Calculated properties

CrAl [#74] | MACE-MPA-0 (machine-learned potential) | V/N 13.2 A^3/atom
HgZn2S2Se [P3m1] | Stillinger-Weber (force field) | V/N 22.6 A^3/atom
Mg3HgSe3Te [#6] | PET-OMAD-S (machine-learned potential) | V/N 28.3 A^3/atom
Cs2Zn2STe2 [#12] | PET-OMat-S (machine-learned potential) | V/N 35.5 A^3/atom
La3Pt2CuIn3 [#189] | PET-MAD-S 1.6 (machine-learned potential) | V/N 23.7 A^3/atom
Cs2Ca2H2Cl3F [Fmmm] | hybrid DFT (HSE06) | V/N 25.8 A^3/atom
Sc4MoWO12 [#38] | DFT (r2SCAN) | V/N 12.3 A^3/atom
Ti3Pd4Sb4 [#121] | DFT (r2SCAN) | V/N 21.2 A^3/atom
AgAlSTe [#9] | DFT (r2SCAN) | V/N 25.6 A^3/atom
Mo6C5 [#12] | PET-MAD-S 1.6 (machine-learned potential) | V/N 11.4 A^3/atom
BeCd4S5 [#82] | hybrid DFT (HSE06) | V/N 22.7 A^3/atom
NaCl-type USb | DFT (LDA) | V/N 27.5 A^3/atom [experiment: volume = 29.85 Å³/atom (diffraction)]
alpha-SnS [#62] | r²SCAN+rVV10 | V/N 24.6 A^3/atom [experiment: volume = 24.19 Å³/atom (diffraction)]
PdTl2Cl6 [#225] | optB88-vdW | V/N 26.1 A^3/atom
Sr2Ba3CaN2Sb2 [#69] | DFT-PBEsol | V/N 28.8 A^3/atom
Hf3Se4 [C2/m] | DFT-PBEsol | V/N 21.2 A^3/atom
Sc4C2STe [#38] | DFT-PBEsol | V/N 16.2 A^3/atom
Si2N2O [Cmc21] | DFT (LDA) | V/N 11.7 A^3/atom [experiment: volume = 11.70 Å³/atom (diffraction)]
Os4Si3Ge [#146] | hybrid DFT (HSE06) | V/N 13.7 A^3/atom
Pd3Ag2Sb [#10] | DFT-PBEsol | V/N 16.2 A^3/atom
Sc2VAsO8 [#119] | hybrid DFT (HSE06) | V/N 11.7 A^3/atom
CaZnPb [#186] | DFT (r2SCAN) | V/N 24.8 A^3/atom
NbVO5 [#11] | r²SCAN+D3(BJ) | V/N 13.0 A^3/atom
AgPtCu10 [#139] | EAM (force field) | V/N 12.5 A^3/atom